- rhombohedral Al4C3 (R-3m), -1% uniaxial strain along [1-100]: r²SCAN energy relative to the unstrained cell 1.080 meV/atom, uniaxial stress, positive in tension -3.110 GPa
- AgCa (Cmcm, orthorhombic): r²SCAN (remark: doubtful: the k-mesh, or the interpolation on it, may be too coarse) lattice constant a 4.108 Å, lattice constant b 11.30 Å, lattice constant c 4.614 Å; vs lab value: a = 4.058, b = 11.457, c = 4.654 Å (diffraction, on the paper's own axes)
- Al₂NiAuTi₂ (P6̄m2, hexagonal): HSE density of states within about 0.2 eV of the Fermi level 0.659 states/eV per atom
- IrMnYGe₂ (F222, orthorhombic): HSE magnetic moment 0.75 μB per atom
- Pb3MgS4 (R-3m): r²SCAN calculated band gap 0.63 eV
- Hg₅S₄Se (I4/mmm, tetragonal): PET-OMAD-S (machine-learned potential) bulk modulus 75 GPa
- B2AlP2As (I-4m2): GGA-PBEsol hole mass (harmonic mean over directions) 0.279 m_e, shear modulus (Hill average) 88.41 GPa, Young's modulus (Hill average) 214.2 GPa, elastic constant C11 254.2 GPa, elastic constant C12 31.63 GPa
- AlInMgSe₄ (I4̄, tetragonal): r2SCAN+D3(BJ) mean electronic relative permittivity 5.326, long-wavelength refractive index (mean over directions) 2.308, birefringence (extraordinary less ordinary index) 0.038
- Sc₂MgO (R3m, rhombohedral): r2SCAN+rVV10 volume 17.3 Å³ per atom
- Ga₂TeS (R3m, rhombohedral): HSE06+D3(BJ) calculated smallest direct gap 1.213 eV
- BiAlO₃ (C2/m, monoclinic): r²SCAN volume 12.2 Å³ per atom
- InCuAgY (F4̄3m, cubic): LDA lowest optical phonon at the zone centre (negative if imaginary) 97.44 cm⁻¹